First-principles data

Cd₂B₂O₅ (P-1) was studied in r²SCAN, where its cell volume per atom equals 11.7 Å³ per atom. When it is measured, the volume is 11.68 Å³/atom (293 K, diffraction).
Within r²SCAN, ordered CoSe₀.₃₇₅S₁.₆₂₅ (R3) is found to have a cell volume per atom of 14.6 Å³ per atom.
Pb3Bi24ThTe12Se12S4 (Cm) was studied in r²SCAN+rVV10, where its cell volume per atom equals 31.8 Å³ per atom.
LaNi₄Si (Cmmm) was studied in GGA-PBEsol, where its cell volume per atom equals 13.8 Å³ per atom.